| compound | space group | case | method | remark | result | measured |
|---|---|---|---|---|---|---|
| Ga2 Lu1 Pd1 | Cmmm, no. 65 | - | PET-OMAD-S (machine-learned potential) | doubtful: it relaxed to a cell whose proportions differ from the given one's by over 8% | VRH shear modulus G 32.59 GPa; isotropic Young's modulus in the Voigt–Reuss–Hill (VRH) scheme 87.66 GPa | - |
| In1 N3 Sc1 Y1 | P3m1, no. 156 | under +3% shear between [11$\bar{2}$0] and [1$\bar{1}$00] | GGA-PBE | - | wavenumber of the lowest-lying optical phonon at the Brillouin zone centre (negative if imaginary) 93.75 1/cm; relative permittivity ε$_{r}$ (electronic contribution, averaged over directions) 9.367; mean long-wavelength refractive index 3.061 | - |
| W2S3Se | P3m1 | - | rev-vdW-DF2 | - | heat of formation -0.9 eV atom⁻¹ | - |
| Ge2 Si1 Sn1 | P3m1, no. 156 | -1.2% strain applied along the [11$\bar{2}$0] axis | r²SCAN | - | wavenumber of the lowest-lying optical phonon at the Brillouin zone centre (negative if imaginary) 44.23 1/cm | - |
| H4FeO2Cl2 | C2/m | - | PBEsol+U | - | largest local spin magnetic moment μ$_{spin}$ 3.774 μB | - |
| CoNi3Si8 | P4/mmm | - | GFN1-xTB (tight binding) | - | V/N 15 Å3/atom | - |
| S1 Sb1 Sc1 Te2 | R3m, no. 160 | using the InSbSTe$_{2}$ cell parameters | PBE+D3(BJ) | - | compression modulus 34 GPa | - |
| S8 Si1 Sn3 | Pmmm, no. 47 | - | SevenNet-0 (machine-learned potential) | doubtful: it relaxed to a cell whose proportions differ from the given one's by over 8% | V/N 24 Å3/atom | - |
| α-B | R-3m | +3% uniaxial strain along [1-100] | GGA-PBEsol | - | theoretical minimum direct band gap 1.935 eV | B (amorphous): smallest direct gap 2.08 eV (298 K, onset of direct absorption, tentative assignment, 0.37 um film, optical absorption) |
| VW2S3Se3 | - | sheet, on the lattice of NbW2S3Se3 | r²SCAN | - | theoretical band gap E$_{g}$ 0.0 eV | - |
| Ag1 V3 Zn8 | P4/mmm, no. 123 | - | LDA | - | density of states within about 0.4 eV of the Fermi energy 0.636 states/eV per atom; DOS spin polarization near E$_{F}$ -2.33 %; largest local spin magnetic moment μ$_{spin}$ 1.372 μB | - |
| Hf1 Mo1 N3 Nb1 | Imm2, no. 44 | at a pressure of 16 GPa | GGA-PBEsol | - | V/N 10 Å3/atom | - |
| CuGaSeTe | P4/mmm | - | vdW-DF-C09 | - | density of states within about 0.2 eV of the Fermi energy 0.441 states/eV per atom; average v$_{F}$ 7.084 10⁵ m/s | - |
| Hg1 Se1 Te1 Zn1 | P3m1, no. 156 | - | r²SCAN | - | heat of formation -0.4 eV atom⁻¹ | - |
| Au1 In1 Se1 Te1 | P3m1, no. 156 | - | PBE+D3 | without LO-TO splitting | highest Γ-point phonon frequency 213 1/cm | - |
| Co1 Cu1 Si2 | Pmn2$_{1}$, no. 31 | -0.75% (100) biaxial strain | GGA-PBE | doubtful | out-of-plane strain normal to (100) 0.883 % | - |
| In1 N6 Sc5 | C2/m, no. 12 | +3% (001) biaxial strain | GGA-PBEsol | doubtful: the k-points may have missed a band edge, or a crossing of bands | m$_{e}$* 0.42 m_0 | - |
| BaSrTi2O6 | P4mm | - | PBE0 | - | theoretical minimum direct band gap 4.559 eV | BaSrTi2O6 (alloy, Pm-3m): smallest direct gap 3.96 eV (film, optical transmittance) |
| Sn1 Te4 Zr1 | - | 2D sheet, under an in-plane biaxial strain of +3.2% | GGA-PBEsol | - | work function φ 5.4 eV | - |
| CdMnSeTe | I-4m2 | - | MACE-MPA-0 (machine-learned potential) | not the ground state | VRH shear modulus G 12.49 GPa; isotropic Young's modulus in the Voigt–Reuss–Hill (VRH) scheme 33.82 GPa; elastic constant C$_{11}$ 61.28 GPa; elastic constant C$_{12}$ 23.47 GPa; elastic constant C$_{13}$ 33.10 GPa; elastic constant C$_{33}$ 46.75 GPa | - |
| Ca1 Hf1 O6 Pb1 Ti1 | I$\bar{4}$, no. 82 | - | PBEsol+U | - | V/N 13 Å3/atom | - |
| Co1 Pt1 Si2 | Pmn2$_{1}$, no. 31 | - | PW91 | doubtful: it includes the strain energy of another functional's geometry | heat of formation -0.6 eV atom⁻¹ | - |
| Al1 Sb1 | - | 2D sheet | r²SCAN | - | wavenumber of the lowest-lying optical phonon at the Brillouin zone centre (negative if imaginary) 58.28 1/cm | - |
| F1 O2 Ta1 | P4/mmm, no. 123 | - | revPBE | doubtful | m$_{e}$* 0.55 m_0 | - |
| Re1 Se4 V1 | P$\bar{6}$m2, no. 187 | - | LDA | - | total magnetic moment per atom 0.0 μ_B/atom | - |
| high quartz (SiO$_{2}$) | - | - | revPBE | - | theoretical band gap E$_{g}$ 5.9 eV | SiO2 (amorphous, fused silica): band gap 8.9 eV |
| Co1 Ga4 Sm1 | Cmcm, no. 63 | - | GGA-PBE | - | cell length a 4.151 angstrom; unit-cell parameter b 15.75 angstrom; c-axis lattice parameter 6.477 angstrom | a = 4.125, b = 15.608, c = 6.456 Å (293 K, diffraction, on the paper's own axes) |
| Co1 Fe3 Mn1 Ni1 | P4mm, no. 99 | - | WC | doubtful | theoretical band gap E$_{g}$ 0.0 eV | - |
| C2 Ge1 Pb3 | C222$_{1}$, no. 20 | - | GGA-PBEsol | - | density of states within about 0.4 eV of the Fermi energy 0.133 states/eV per atom | - |
| Cd3 Mg2 O5 | Imm2, no. 44 | - | optB88-vdW | - | theoretical band gap E$_{g}$ 0.6 eV | - |
| zinc-blende GaSb | F-43m | - | GGA-PBE | - | VRH shear modulus G 28.22 GPa; isotropic Young's modulus in the Voigt–Reuss–Hill (VRH) scheme 69.97 GPa; elastic constant C$_{11}$ 71.66 GPa; elastic constant C$_{12}$ 31.34 GPa; elastic constant C$_{44}$ 35.36 GPa; Poisson's ratio (Voigt–Reuss–Hill average) 0.240 | shear modulus 34.2 GPa (isotropic average of measured elastic constants), Young's modulus 76 GPa (cubic, 298 K), C11 88.5 GPa (single crystal, 298 K, adiabatic), C12 41.43 GPa (zinc blende), C44 44.4 GPa, Poisson's ratio 0.31 (zincblende) |
| AlB3N2As2 | P3m1 | at 1 GPa | MS2 | - | density of states within about 0.2 eV of the Fermi energy 0.147 states/eV per atom | - |